Simulation summary

[rev-vdW-DF2] MgSrZn (P-6m2, no. 187), Cd on the Zn site (Cd_Zn), 1 in 12 (remark: doubtful: it includes the strain energy of another functional's geometry): substitution energy E_sub = -0.2 eV
[DFT-PBEsol] Ti2MnFePt2Ga2 (P-4m2), Cr substituting for Mn, 1 in 4: density of states N(E) averaged over approximately EF ± 0.4 eV = 0.456 states/eV per atom, DOS spin polarization near EF = 22.57 %, net μ_spin per cell = 3.163 Bohr magnetons, largest on-site spin moment = 1.243 Bohr magnetons
[DFT-HSE06] (001) C2Nb2V surface (C2/m, no. 12), 22.1 Å film (remark: doubtful: it includes the strain energy of another functional's geometry): surface energy σ = 2.8 J/m2
[PET-MAD-S 1.6 (machine-learned potential)] (100) BaGa3Pt surface (I4mm, no. 107), 8.9 Å film: surface energy σ = 0.8 J/m2
[DFT-HSE06] MnS2 (P-3m1, no. 164), two-dimensional structure, 2 layers (remark: doubtful): calculated E_gap = 0.4 eV; vs experiment: bulk MnS2 (Pa-3): band gap 2.0 eV (approximate value quoted from Zhou et al.)
[DFT-r2SCAN] HfGeSiN4 (I212121), Sb substituting for Si, 1 in 4: substitution energy E_sub = 6.1 eV
[DFT-r2SCAN] (11-20) Ba2Pt surface (R-3m, no. 166), 6.8 Å film: density of states N(E) averaged over approximately EF ± 0.2 eV = 0.608 states/eV per atom
[r2SCAN+rVV10] ClCrS (P3m1, no. 156), two-dimensional structure, 2 layers (remark: doubtful): IP = 7.0 eV
[WC] Ir2PtRh (P4/mmm, no. 123), neutral Pt-on-Ir antisite (Pt_Ir), 32-atom cell: density of states N(E) averaged over approximately EF ± 0.4 eV = 1.313 states/eV per atom
[PET-MAD-S 1.6 (machine-learned potential)] ZrTiTe3 (P21/m): Voigt–Reuss–Hill shear modulus = 25.28 GPa, E_Hill = 62.96 GPa, ν_VRH = 0.245, longitudinal acoustic velocity (polycrystalline average) = 3.429 km s⁻¹, speed of sound (shear waves, polycrystal) = 1.993 km s⁻¹, Debye temperature from elastic wave velocities = 218.8 K
[PET-MAD-S 1.6 (machine-learned potential)] (111) CSc6Si2 surface (Fm-3m, no. 225), 20.0 Å film: surface energy σ = 1.3 J/m2
[DFT-PBEsol] (101) gamma-HZr surface (P4_2/mmc, no. 131), 5.4 Å film: vacuum work function = 4.0 eV
[PBEsol+DMFT] In2O7V2 (C2/m, no. 12): maximum PM-phase persistent d-shell moment = 0.777 Bohr magnetons, maximum short-time (τ = 0) d-shell moment = 1.600 Bohr magnetons, m*/m_band = 2.494
[r2SCAN+rVV10] Co2Cu3Hf3 (P31m, no. 157), Rh on the Co site (Rh_Co), 1 in 6: substitution energy E_sub = -0.8 eV
[DFT (LDA)] Nb9Zr2 (C2/m, no. 12): density of states N(E) averaged over approximately EF ± 0.4 eV = 1.382 states/eV per atom
[TM] AsPtSb (P2_1/c, no. 14) (remark: doubtful: it includes the strain energy of another functional's geometry): heat of formation = -0.4 eV/atom